Formula & Symmetry & System & Method & Result & experiment \\
\hline
GeBi$_{3}$SbTe$_{7}$ & P3m1 & pressure: 4 GPa & rev-vdW-DF2 & lattice constant a 4.257 Å; lattice constant c 23.09 Å; density 7.857 g/cm³; mean distance to the nearest neighbour 3.012 Å; shortest distance from Sb to its first shell of neighbours 2.981 Å; longest distance from Sb to its first shell of neighbours 3.130 Å & - \\
AlGaNP & P3m1 & - & DFT-PBE & lattice constant a 3.527 Å; lattice constant c 11.66 Å; density 3.745 g/cm³; mean distance to the nearest neighbour 2.082 Å & - \\
Zn$_{3}$SeTe$_{2}$ & I-4m2 & +1.2% [001] uniaxial strain & DFT-PBEsol & lattice constant a 4.181 Å; lattice constant c 17.90 Å; density 5.628 g/cm³; mean distance to the nearest neighbour 2.549 Å; shortest distance from Zn to its first shell of neighbours 2.487 Å; longest distance from Zn to its first shell of neighbours 2.611 Å & - \\
ReTiS$_{3}$Se & P3m1 & (0001) biaxial strain, ε = -2% & PBE+D3(BJ) & lattice constant a 3.221 Å; lattice constant c 23.53 Å; density 6.428 g/cm³; mean distance to the nearest neighbour 2.413 Å; shortest distance from Ti to its first shell of neighbours 2.382 Å; longest distance from Ti to its first shell of neighbours 2.525 Å & - \\
Fe$_{4}$Cr$_{4}$V$_{4}$Er & I4/mmm & - & DFT-PBE & lattice constant a 8.377 Å; lattice constant c 4.834 Å & - \\
theta-Al$_{2}$O$_{3}$ & - & - & DFT-PBEsol & lattice constant a 11.81 Å; lattice constant b 2.921 Å; lattice constant c 5.637 Å; density 3.591 g/cm³; mean distance to the nearest neighbour 1.792 Å; β of the conventional cell 104.1 ° & a = 11.795, b = 2.91, c = 5.621 Å (powder, diffraction structure refinement, on the paper's own axes), density = 3.56 g/cm³ (θ, monoclinic) \\
W2Mo2S5Se3 & P3m1 & - & PBE+D3(BJ) & lattice constant a 3.197 Å; lattice constant c 24.67 Å; density 7.275 g/cm³; mean distance to the nearest neighbour 2.447 Å & - \\
Nb$_{2}$Ta$_{2}$HfN$_{5}$ & I4mm & - & DFT-PBEsol & lattice constant a 3.097 Å; lattice constant c 22.32 Å; density 12.35 g/cm³; mean distance to the nearest neighbour 2.180 Å & - \\
Ni$_{2}$Dy$_{3}$As$_{2}$P$_{2}$ & C2/c & - & DFT-PBE & lattice constant a 11.60 Å; lattice constant b 9.491 Å; lattice constant c 6.494 Å; β of the conventional cell 101.9 ° & - \\
HfPbLi$_{2}$Se$_{4}$ & Pmm2 & pressure: 1 GPa & DFT-PBEsol & lattice constant a 3.863 Å; lattice constant b 5.399 Å; lattice constant c 8.524 Å; density 6.683 g/cm³; mean distance to the nearest neighbour 2.685 Å; shortest distance from Se to its first shell of neighbours 2.620 Å & - \\
Mn$_{2}$Rb$_{2}$CsF$_{9}$ & P6$_{3}$/mmc & - & PBE+U & lattice constant a 6.274 Å; lattice constant c 15.19 Å & - \\
RuSe$_{2}$ & Pa-3 & pressure: 6 GPa & DFT-r2SCAN & lattice constant a 5.898 Å; density 8.385 g/cm³; mean distance to the nearest neighbour 2.451 Å; mean distance from the Se site to its 4 nearest neighbours 2.454 Å & RuSe2 (pyrite, Pa-3) at ambient pressure: a = 5.921 Å, density = 8.25 g/cm³ \\
Na$_{2}$Cs$_{2}$Sb$_{2}$O$_{5}$ & Cm & (010) biaxial strain, ε = +2% & DFT-PBE & lattice constant a 10.88 Å; lattice constant b 6.783 Å; lattice constant c 7.983 Å; density 3.586 g/cm³; mean distance to the nearest neighbour 2.201 Å; shortest distance from O to its first shell of neighbours 1.932 Å & - \\
Pt$_{2}$GdC & P6$_{2}$22 & - & PBE+U & lattice constant a 5.322 Å; lattice constant c 8.169 Å & - \\
Zr$_{2}$HF & P-4m2 & pressure: 6 GPa & DFT-PBE & lattice constant a 3.199 Å; density 6.032 g/cm³; mean distance to the nearest neighbour 2.042 Å & - \\
Zr$_{2}$Ge$_{2}$TeO & P4mm & - & DFT-PBE & lattice constant a 3.537 Å; lattice constant c 9.078 Å; density 6.892 g/cm³; mean distance to the nearest neighbour 2.637 Å; shortest distance from Zr to its first shell of neighbours 2.538 Å; longest distance from Zr to its first shell of neighbours 2.913 Å & - \\